Crystal; Space group; System; Theory; Remark; Result; expt.
tetragonal ordered InP0.5As0.5; I-42d, tetragonal; +1% uniaxial strain along [001]; GGA-PBEsol; doubtful: the gap is so narrow that the bands may be crossed or inverted; computed smallest direct gap 0.058 eV; -
10H-zinc sulphide; -; +3% uniaxial strain along [11-20]; PET-OMat-S (machine-learned potential); -; volume 20.5 Å³ per atom; unstrained ZnS (10-layer polytype, P63mc): volume = 19.76 Å³/atom (diffraction)
SnPbSe2; -; sheet; GGA-PBE; -; formation energy -0.43 eV per atom; -
AsBi2Sb3Se4Te5; -; ultrathin sheet, -2.4% uniaxial strain along a shortest lattice vector; LDA; -; transverse strain in the plane 0.577 %; -
tetragonal AgInTe2; P-421m, tetragonal; -; r²SCAN; -; volume 29.1 Å³ per atom; AgInTe2 (I-42d): volume = 33.02 Å³/atom (diffraction)
tetragonal ordered GaP0.5Sb0.5; P4/mmm, tetragonal; -; WC; -; "density of states within about 0.2 eV of the Fermi level 0.533 states/eV per atom; mean Fermi velocity 8.150 10⁵ m/s"; -
Be; P63/mmc; +1.6% biaxial strain in the (0001) plane; r²SCAN+rVV10; -; lowest optical phonon at the zone centre (negative if imaginary) 470.3 cm⁻¹; -
monoclinic ordered Ge0.75Si0.25O2; C2/m, monoclinic; -; HSE; -; computed band gap 4.27 eV; -
Cd4ZnS3Se2; R3m; +2.4% biaxial strain in the (0001) plane; r²SCAN; -; "hole mass (harmonic mean over directions) 0.351 m_e; energy relative to the unstrained cell 7.931 meV/atom; mean in-plane stress, positive in tension 2.183 GPa"; -
orthorhombic Cu4InMnSm; Pnma, orthorhombic; -; GGA-PBE; -; "lattice constant a 8.458 Å; lattice constant b 5.034 Å; lattice constant c 10.80 Å"; -
4H-silicon carbide; -; -; LDA; -; volume 10.2 Å³ per atom; SiC (R3m): volume = 10.34 Å³/atom (diffraction)
NbW2MoS8; P3m1; -3% biaxial strain in the (0001) plane; GFN1-xTB (tight binding); -; volume 16.1 Å³ per atom; -